DFT results

At the PBE level, Mo3ReS5Se3 in P3m1 (biaxial ε_∥ = -0.8%, (0001) plane) (remark: doubtful: the cells may be in different spin or electronic states, so their differences needn't come from the stated change) shows a density of states within about 0.4 eV of the Fermi energy of 0.254 states/eV per atom. According to PBE, Cu4V3Sn4 in Immm has a magnetic moment per atom of 0.59 μB/atom. At the r2SCAN level, B2 NiMn in Pm-3m (on the lattice of NiAl) shows a density of states within about 0.2 eV of the Fermi energy of 0.523 states/eV per atom, a spin polarisation of the electronic states near the Fermi level of -43.46 % and a largest on-site spin moment of 3.794 Bohr magnetons. At the LDA level, face-centered cubic Ta shows a density of states within about 0.2 eV of the Fermi energy of 1.206 states/eV per atom and an average electron speed at the Fermi level of 5.833 10⁵ m/s. According to GW (G0W0 from LDA), GeO4Si in Cmmm (uniaxial strain ε = +2% along [010]) has a calculated min. direct gap of 5.267 eV. According to PBEsol, CaV2O6 in C2/m (-0.5% uniaxial strain along [001]) (remark: doubtful) has a unit cell dimension a of 10.34 Å. As measured, CaV2O6 (C2/m) has a = 10.049, b = 3.671, c = 7.033 Å (powder XRD, on the paper's own axes). According to SevenNet-l3i5 (machine-learned potential), HfO9Pb3Ti2 in P-3m1 has an atomic volume of 13.3 Å³/atom. At the LDA level, O4ScTa in P-4m2 shows a calculated min. direct gap of 2.883 eV. At the PBE level, CsCl-type MgY shows an elastic constant C44 of 37.54 GPa and a Poisson's ratio ν_H in the Hill approximation of 0.290. In experiments on it, the C44 is 39 GPa. According to PBE, double perovskite Ba2CuO6W (remark: doubtful: the run may have ended in a false, metastable or unconverged electronic or spin state) has a magnetic moment per atom of 0.00 μB/atom. At the LDA level, InO4ScZn in R3m (biaxial ε_∥ = +1%, (0001) plane) shows an electron effective mass m* of 0.26 mₑ. At the GFN1-xTB (tight binding) level, PbGe9 in Imm2 shows a density of states within about 0.2 eV of the Fermi energy of 0.045 states/eV per atom, a Hill shear modulus of 29.19 GPa, an E_VRH of 76.13 GPa, a Poisson's ratio ν_H in the Hill approximation of 0.304, a longitudinal sound velocity v_l (polycrystalline) of 4.321 km s⁻¹ and a v_t (polycrystal) of 2.292 km s⁻¹. According to PBEsol, ScCu2InO4 in C2/m (+3.6% biaxial strain in the (100) plane) has a calculated min. direct gap of 1.221 eV. According to r2SCAN, NiAs-type CrTe (uniaxial strain ε = -1% along [11-20]) has a magnetic moment per atom of 2.00 μB/atom. Experiment gives unstrained CrTe (hexagonal pyrrhotite structure, P63/mmc) a saturation moment per atom of 1.2 μB (0 K). At the PBEsol level, Cu2ZnGeTe4 in I-42m shows an atomic volume of 26.6 Å³/atom. According to GW (G0W0 from PBE), MgS2 in R-3m (input structure in space group R-3m) has a calculated band gap E_g of 2.33 eV. At the CHGNet 0.3.0 (machine-learned potential) level, Mg4O8SnTi in F-43m (sheared by +1.5% between the [110] and [001] axes) shows an E_strained − E_unstrained of 0.411 meV atom⁻¹ and a shear stress σ_s of 0.797 GPa. According to GFN1-xTB (tight binding), Al5As2P3 in R3m has an atomic volume of 21.5 Å³/atom. At the PBEsol level, Ge2Pd3PtSi2 in Pm (uniaxial strain ε = +1% along [100]) shows an atomic volume of 15.3 Å³/atom. At the WC level, BrGeI2Rb in Cm shows a calculated min. direct gap of 0.753 eV. According to PBE, O8SiSn3 in Cmmm (remark: doubtful) has an average electronic part of the relative permittivity of 4.519 and a direction-averaged n(0) of 2.126. At the PET-OMat-S (machine-learned potential) level, Ge3N4 in P31c shows an atomic volume of 12.8 Å³/atom. At the PBE level, Hf2MoSi2Ti in P21/m (biaxial ε_∥ = +1.2%, (010) plane) shows a density of states within about 0.4 eV of the Fermi energy of 0.597 states/eV per atom, a spin polarisation of the electronic states near the Fermi level of -10.13 %, a largest on-site spin moment of 0.275 Bohr magnetons, an E_strained − E_unstrained of 3.774 meV atom⁻¹ and an average of the two in-plane principal stresses (tension taken as positive) of 2.877 GPa. According to PET-OMat-S (machine-learned potential), CGe5Si4Zr2 in P3m1 has an enthalpy of formation of 0.27 eV/atom.